{"compound": "tetragonal WGdRa₂O₆", "space_group": "I4/mmm", "method": "r2SCAN+U", "magnetic moment [μB per atom]": 0.00}
{"compound": "orthorhombic MnFeO₄H", "space_group": "Pmn2₁", "method": "r2SCAN+U", "K0 [GPa]": 181}
{"compound": "orthorhombic EuRbCl₃", "space_group": "Pnma", "method": "PBE", "maximum on-site magnetic moment [Bohr magnetons]": 6.84, "saturation magnetisation μ_0M_s [T]": 0.48, "magnetic energy difference ΔE = E_other − EFM (lowest-energy other order) [meV per magnetic atom]": 1}
{"compound": "orthorhombic AuRbO₂", "space_group": "Cmcm", "method": "r2SCANh", "volume per atom [Å3/atom]": 21.5, "lab value": "volume = 20.89 Å³/atom (diffraction)"}
{"compound": "orthorhombic In₄Pt₂Sc₅", "space_group": "Pbam", "method": "r²SCAN", "remark": "the magnetic order is undecided", "magnetic moment [μB per atom]": 0.03}
{"compound": "monoclinic SbAsO₄", "space_group": "C2/c", "method": "r2SCAN+D4", "E_f [eV atom⁻¹]": -1.32}
{"compound": "tetragonal NiCo₃Fe₂Mn₂", "space_group": "P4/mmm", "method": "r²SCAN", "E_f [eV atom⁻¹]": -0.25}
{"compound": "monoclinic Fe₂CaSrO₅", "space_group": "C2", "system": "element: O", "method": "r2SCAN+U", "computed Eg after O filling [eV]": 2.16}
{"compound": "hexagonal diamond (carbon)", "method": "HSE06", "computed direct gap Eg^dir [eV]": 6.35, "lab value": "C (diamond, Fd-3m): smallest direct gap = 7.3 eV"}
{"compound": "MgVO2", "space_group": "R-3m", "method": "r²SCAN", "K0 [GPa]": 178}
{"compound": "V3OF5", "space_group": "Pmn21", "method": "r2SCAN+U", "maximum on-site magnetic moment [Bohr magnetons]": 1.99, "saturation magnetisation μ_0M_s [T]": 0.87, "magnetic energy difference ΔE = E_other − EFM (lowest-energy other order) [meV per magnetic atom]": 2}
{"compound": "ZnTh2TiP2N8", "space_group": "C2", "method": "r²SCAN", "volume per atom [Å3/atom]": 12.2}